crystal	symmetry	system	expt.	theory	remark	result
Sn$_{3}$S$_{2}$Br$_{2}$	C2/m	-	-	HSE	-	calculated band gap 1.35 eV
GaHf3N2	P63/mmc	(10-11) surface	-	r²SCAN	-	surface energy 1.92 J/m2
BaGa(BO$_{3}$)F$_{2}$	P6$_{3}$/m	-	-	r²SCAN	-	electronic permittivity by r2SCAN 2.83
InSiSe$_{3}$	P$\bar{3}$1m	-	-	r2SCAN+rVV10	-	lattice thermal conductivity in its best direction at 300 K by the Boltzmann equation in r2SCAN 4.27 W/(m K)
Ta-Mo compound Ta$_{3}$Mo$_{5}$	Immm	-	-	r2SCAN with the coupling to phonons	-	Sommerfeld coefficient γ in r2SCAN 9.92 mJ/(mol K²)
pyroxene CaMnGe$_{2}$O$_{6}$	-	(22$\bar{1}$) slab	-	r2SCAN+U	-	surface energy 0.95 J/m2
K$_{2}$Si$_{2}$S$_{5}$	C2/c	-	-	r2SCAN+rVV10	without LO-TO splitting	highest zone-center phonon frequency 647 cm-1
Na-Pt-Be compound NaPt$_{5}$Be$_{4}$	Pmmm	-	-	r²SCAN	-	formation energy -0.44 eV/atom
potassium lead titanium oxide K$_{2}$Pb$_{2}$Ti$_{2}$O$_{7}$	P$\bar{3}$	-	-	HSE	-	calculated least direct gap 4.46 eV
CrB-type HfAl	-	-	-	r²SCAN	-	volume 18.8 Å³/atom
Sc3GeN2	P-3m1	-	-	HSE	-	calculated band gap 0.00 eV
double perovskite Ba$_{2}$DyReO$_{6}$	-	-	-	r2SCAN, Reuss's bound at 300 K	-	Reuss bulk modulus at 300 K by r2SCAN 149.9 GPa
InAsTe$_{3}$	P2$_{1}$/m	(001) slab	-	r2SCAN+rVV10	-	surface energy 0.17 J/m2
Sc2Mg2Co	I4/mmm	(001) surface	-	r2SCAN+rVV10	-	surface energy 0.93 J/m2
ScRu3Al2	P-3m1	-	-	GGA-PBEsol	-	volume 14.1 Å³/atom
lanthanum silicide La$_{3}$Si	Pnma	-	-	r²SCAN	the magnetic order is undecided	net magnetic moment 0.24 μB/atom
Mg2HgS3	Fdd2	-	-	r²SCAN	-	density 4.04 g/cm³; energy above competing phases 34 meV/atom; cohesive energy 3.29 eV/atom
A15 W$_{3}$Si	-	-	-	Eliashberg theory (on r2SCAN's linear response, with PBEsol's spin-orbit correction)	-	product of λ and the phonons' mean square energy 203 meV²; logarithmic mean energy of the phonons that couple in r2SCAN, with any correction for spin-orbit coupling 18.1 meV
ordered AgIn$_{0.5}$Ga$_{0.5}$Se$_{2}$	I$\bar{4}$	-	-	r²SCAN	-	lattice thermal conductivity in its best direction at 300 K by the Boltzmann equation in r2SCAN 0.69 W/(m K)
ordered Mg$_{0.2}$Hg$_{0.8}$Te	I$\bar{4}$m2	-	-	Boltzmann equation in the hybrid HSE06	-	mean width of the phonons, as a share of their frequency, at 300 K by the Boltzmann equation in HSE06 4.78 %
Mn-Ru-Rh compound Mn$_{6}$RuRh	P4/mmm	-	-	r²SCAN	-	density 7.92 g/cm³; energy above competing phases 6 meV/atom; cohesive energy 4.12 eV/atom; states at Fermi level 0.44 per eV per atom
Sc$_{2}$GeTe$_{4}$	C2/m	temperature: 300	-	r²SCAN	-	lattice thermal conductivity in its best direction at 300 K by the Boltzmann equation in r2SCAN 1.27 W/(m K); mean lattice thermal conductivity with one isotope of each element at 300 K by the Boltzmann equation in r2SCAN 0.97 W/(m K); share of the heat-carrying phonons' scattering that is by four-phonon collisions at 300 K by the Boltzmann equation in r2SCAN 20.2 %; free path beyond which half of the heat is carried at 300 K by the Boltzmann equation in r2SCAN 10.7 nm; lattice thermal conductivity along a at 300 K by the Boltzmann equation in r2SCAN 0.70 W/(m K); lattice thermal conductivity along b at 300 K by the Boltzmann equation in r2SCAN 1.27 W/(m K)
lanthanum europium aluminum oxide LaEuAlO$_{4}$	I4mm	temperature: 300	-	HSE	without scattering by spins	lattice thermal conductivity in its best direction at 300 K by the Boltzmann equation in HSE06 9.54 W/(m K); mean lattice thermal conductivity with one isotope of each element at 300 K by the Boltzmann equation in HSE06 8.90 W/(m K); lattice thermal conductivity along a at 300 K by the Boltzmann equation in HSE06 9.54 W/(m K); lattice thermal conductivity along b at 300 K by the Boltzmann equation in HSE06 9.54 W/(m K); lattice thermal conductivity along c at 300 K by the Boltzmann equation in HSE06 7.60 W/(m K)
Cr$_{4}$GeS$_{8}$	F$\bar{4}$3m	-	-	Boltzmann equation in r2SCAN	without scattering by spins	ratio of the best direction's lattice thermal conductivity to the worst's at 300 K by the Boltzmann equation in r2SCAN 1.00; lattice thermal conductivity in its worst direction at 300 K by the Boltzmann equation in r2SCAN 13.21 W/(m K); mean lattice thermal conductivity in r2SCAN at 300 K 13.21 W/(m K)
Ca4TeSe3	R3m	-	-	r²SCAN	-	electronic permittivity by r2SCAN 3.77
delta-GaSe	P63mc	-	GaSe (P63mc): band gap 2.3 eV (film, 3 layers, 77 K, scanning tunnelling spectroscopy)	DD-r2SCANH with spin-orbit coupling	-	calculated band gap 2.22 eV
zinc indium aluminum oxide ZnInAlO$_{4}$	Cmcm	-	-	first-order quasi-harmonic phonons in HSE06 (with r2SCAN's k-mesh correction)	-	share of the positive part of the expansion at 300 K that modes with a negative Grüneisen parameter cancel, by HSE06 3 %
V$_{3}$Si$_{2}$O$_{8}$	Pc	-	-	r2SCAN+U	-	calculated least direct gap 0.60 eV
Sr3MgSi8	R32	(10-10) surface	-	r²SCAN	-	surface energy 0.71 J/m2
inverse trirutile Mn$_{2}$TeO$_{6}$	P4$_{2}$/mnm	-	-	r²SCAN	-	free path beyond which half of the heat is carried at 300 K by the Boltzmann equation in r2SCAN 30.2 nm; share of the heat-carrying phonons' scattering that is by four-phonon collisions at 300 K by the Boltzmann equation in r2SCAN 2.0 %
Ti-W compound Ti$_{3}$W	P2$_{1}$/m	(001) slab	-	r²SCAN	-	surface energy 1.70 J/m2
Na4PbO4	P-1	-	-	r²SCAN	-	shear modulus 23 GPa; Young's modulus 59 GPa